DFT results

Crystal; Space group; System; expt.; Theory; Remark; Result
ordered BeS₀.₅Se₀.₅; P4̄m2; under 4.5 GPa pressure; -; DFT-PBEsol; -; calculated VBM–CBM gap 2.17 eV
Cd₃Hg₂S₄Te; Imm2; (100) biaxial strain, ε = -1.5%; -; DFT-r2SCAN; -; "longest Hg–X distance (X = first-shell neighbor) 2.780 Å; ε_⊥ (normal to the (100) plane) 1.529 %"
Au₃F₂H₄Li₃; Cm; -; -; DFT-r2SCAN; doubtful: the cell and its end members may not have kept one structure; enthalpy of mixing ΔH_mix from the R3̄m end members LiAuH₂ and LiAuF₂ -61.12 meV/atom
AgCa₃Sr; Pm3̄m; -; -; PET-OMAD-S (machine-learned potential); -; "v_L (polycrystal) 3.698 km/s; polycrystalline shear wave velocity 1.951 km/s; elastic-constant Debye temperature T_D 190.6 K"
Br₅Ca₂IK₂; P1; -; -; RS-DDH+SOC; -; calculated VBM–CBM gap 6.67 eV
rock-salt NZr; Fm3̄m; -; volume = 11.99 Å³/atom (diffraction); HISS; -; volume per atom 11.8 Å3/atom
AlB2-type HfB2; P6/mmm; -; -; DFT-r2SCAN; -; mean density of states in a window of roughly ±0.2 eV centred on E_F 0.095 states/eV per atom
In₄Ni₃Pd; Im3̄m; -; -; DFT-PBEsol; -; bulk modulus B_0 138 GPa
AsBi₂Mg₄O₁₂P; Amm2; -; -; M06-SX; -; calculated VBM–CBM gap 5.35 eV
GaS₄W; C2/m; -; -; DFT-PBEsol; -; "shear modulus (VRH average) 39.53 GPa; modulus of elasticity (Hill average) 98.28 GPa; Hill-averaged Poisson ratio 0.243; v_L (polycrystal) 4.480 km/s; polycrystalline shear wave velocity 2.609 km/s; elastic-constant Debye temperature T_D 327.6 K"
AlAs₂In₃N₂; Cm; at the lattice parameters of Ga₃AlN₂As₂; -; DFT-PBEsol; -; min. optical phonon freq. at Γ (imag. as negative) 32.12 cm^-1
GaTi₃; I4/mmm; -; GaTi3 (P63/mmc): volume = 16.54 Å³/atom (diffraction); DFT (LDA); -; volume per atom 15.2 Å3/atom
Al₃Ni; Pmmm; -; -; DFT-r2SCAN; without LO-TO splitting; highest-frequency Γ mode without LO–TO splitting 396 cm^-1
AgLaO; P4/nmm; -; -; DFT-HSE06; -; "shear modulus (VRH average) 24.67 GPa; modulus of elasticity (Hill average) 64.81 GPa; stiffness matrix element C11 110.9 GPa; stiffness matrix element C12 39.46 GPa; stiffness matrix element C13 36.79 GPa; stiffness matrix element C33 80.51 GPa"
As₃PSi₂Zn₂; C2; -; -; mBJ; -; calculated VBM–CBM gap 1.81 eV
rock-salt CTa; Fm3̄m; -1.5% strain applied along the [111] axis; unstrained CTa (Fm-3m): volume = 11.04 Å³/atom (diffraction); DFT-r2SCAN; -; volume per atom 11.0 Å3/atom
Be3Sb2; P-3m1; -; -; DFT-PBEsol; -; volume per atom 16.7 Å3/atom
MnFeAgAl3; I4/mmm; -; -; DFT-HSE06; doubtful; formation energy per atom -0.07 eV atom⁻¹
AlTi₄; I4/m; -; -; HISS; -; calculated VBM–CBM gap 0.00 eV
Zr3GeO8; Pmmm; -; -; r2SCAN+D3(BJ); -; static dielectric constant ε_0 33.0
Cd₂N₄PTl; Pmn2₁; -; -; PET-OMat-S (machine-learned potential); without LO-TO splitting; highest-frequency Γ mode without LO–TO splitting 834 cm^-1
Al₂In₂P₃Sb; Cm; at the lattice parameters of In₂Al₂As₃Sb; -; SevenNet-l3i5 (machine-learned potential); without LO-TO splitting; highest-frequency Γ mode without LO–TO splitting 360 cm^-1
AgAlS2; P3m1; -3% biaxial strain in the (0001) plane; -; DFT-r2SCAN; without LO-TO splitting; highest-frequency Γ mode without LO–TO splitting 474 cm^-1
Al₅As₃Bi₃In; P3m1; -; -; DFT-PBEsol; -; bulk modulus B_0 52 GPa